Calculated properties

* TaNbAu2 (Cmm2): r²SCAN stiffness matrix element C44 21.4 GPa, stiffness matrix element C55 65.0 GPa, stiffness matrix element C66 45.6 GPa
* La2 O5 Sn1 (Pnma, #62): r²SCAN conduction-band density-of-states effective mass 0.49 m₀, conduction-band effective DOS at 300 K 8.6e+18 per cm³, energy offset of the second conduction band from the first 0.32 eV, valence-band hole effective mass 5.6 m₀, valence-band density-of-states effective mass 11 m₀, effective density of states in the valence band at 300 K 9.5e+20 per cm³
* Cl4 Fr1 (P2₁/c, #14): r2SCAN+rVV10 average Fr Bader charge 0.90 e, average Cl Bader charge -0.22 e
* Ag6 Mg5 Mn1 (Immm, #71): r²SCAN Mn 3d orbital occupancy per atom 5.5, Mn 3d-band center vs. EF (occupied states) -3.62 eV, Ag 4d orbital occupancy per atom 9.9, Ag 4d-band center vs. EF (occupied states) -5.37 eV
* Er-124 (Ba₂ErCu₄O₈): r²SCAN ωp 2.41 eV, RMS Fermi velocity 4.48 ×10⁵ m/s, electrical resistivity times electron MFP 39.4 ×10⁻¹⁶ Ω m², minimum plasma frequency 0.54 eV, largest principal plasma frequency 3.98 eV, ρ0λ along the best axis 14.9 ×10⁻¹⁶ Ω m²
* As2 Ba2 Mg1 (Ibam, #72): r2SCAN+rVV10 shifted to the HSE06 gap computed E_onset − Eg 0.07 eV, threshold energy for direct absorption of 10 per micrometer 2.31 eV, direct-transition absorption coefficient α(589 nm) 5.8 per μm, η_max of an ideal 0.5 μm thick solar cell (direct transitions only) 29.4 %
* Al1 La3 O1 (Pm3̄m, #221): r2SCAN+rVV10 bulk modulus B0 73 GPa
* Ca1 Ir2 Ta1 Zr1 (I4̄m2, #119): r²SCAN shortest Ir–Ir distance 2.57 Å, minimum tantalum–iridium bond distance d_min 2.63 Å, minimum zirconium–iridium bond distance d_min 2.63 Å, minimum calcium–iridium bond distance d_min 3.42 Å
* C21H14BrClN2 (P-1): r2SCAN + spin-orbit coupling spin splitting ΔEVB 0.00 meV, VB spin-splitting coefficient α 0.00 eV Å, spin-orbit-induced spin splitting in the conduction band 0.00 meV, conduction-band spin-splitting constant α 0.00 eV Å
* C7H4BrF2NO (P212121): r2SCAN+rVV10 mean atoms-in-molecules (AIM) basin volume for C 9.1 Å3, mean atoms-in-molecules (AIM) basin volume for H 5.0 Å3, mean atoms-in-molecules (AIM) basin volume for O 17.1 Å3, mean atoms-in-molecules (AIM) basin volume for N 13.4 Å3, mean atoms-in-molecules (AIM) basin volume for Br 35.7 Å3, mean atoms-in-molecules (AIM) basin volume for F 15.3 Å3
* Cs1 O8 V3 (P2₁/m, #11): r²SCAN bulk modulus B0 32 GPa
* VCr3 (Cmcm): r²SCAN V 3d orbital occupancy per atom 3.9, V 3d-band center vs. EF (occupied states) -1.45 eV, Cr 3d orbital occupancy per atom 5.1, Cr 3d-band center vs. EF (occupied states) -1.83 eV
* SrAuSb (P-6m2): r2SCAN+rVV10 mean atomic volume 28 Å³ per atom; vs experiment: SrAuSb (P63/mmc): volume 27.40 Å³/atom (diffraction)
* CdZnO2 (R3m): r²SCAN minimum zinc–oxygen bond distance d_min 1.93 Å, minimum cadmium–oxygen bond distance d_min 2.16 Å
* C14H18Cl4 (P21/c): HSE06 computed lowest direct bandgap 5.45 eV, computed electronic band gap Eg with SOC included 5.36 eV
* Ag4 La11 Mg9 (Cmmm, #65): r²SCAN heat of formation -0.2 eV/atom
* La2 O5 Os1 (I4/m, #87): r²SCAN EFG Vzz (La) 5.81 ×10²¹ V/m², asymmetry parameter of the electric field gradient at La 0.61, size of the La NMR quadrupolar coupling CQ 28.9 MHz, max. NQR freq. (La) 5.96 MHz
* CAs2O5 (P1): r2SCAN+rVV10 effective hole mass 9° away from the [11̄0] direction 0.78 m₀, effective hole mass 14° away from the [110] direction 5.4 m₀
* As4 S7 Sn1 (P2₁/m, #11): r2SCAN+rVV10 energy above hull (E_hull) 77 meV/atom, cohesive energy Ec 3.28 eV/atom, theoretical density 3.96 g/cm3, ΔHf (incl. SOC) -0.177 eV/atom
* At2 Gd1 H1 (P6₃/mmc, #194): r2SCAN+rVV10 heat of formation -1.2 eV/atom
* Ba3 Ga8 In3 (Immm, #71): r²SCAN imaginary dielectric function ε2 (interband only) at 3 eV 14, imaginary dielectric function ε2 (interband only) at 5 eV 4.5
* C₈H₁₆N₄S₂ (P1̄, #2): r2SCAN+rVV10 mean atoms-in-molecules (AIM) basin volume for C 7.9 Å3, mean atoms-in-molecules (AIM) basin volume for H 5.5 Å3, mean atoms-in-molecules (AIM) basin volume for N 13.2 Å3, mean atoms-in-molecules (AIM) basin volume for S 31.4 Å3
* Fe4 Ir1 Ni15 (P4/mmm, #123): r²SCAN density of states at the Fermi level with spin-orbit coupling 0.78 per eV per atom, cohesive energy including spin-orbit coupling 4.76 eV/atom
* Fe1 La1 Si2 (P2₁/m, #11): r²SCAN relative change in magnetic moment per unit volumetric strain, (dM/M)/(dV/V) 2.12, bulk modulus B 93.8 GPa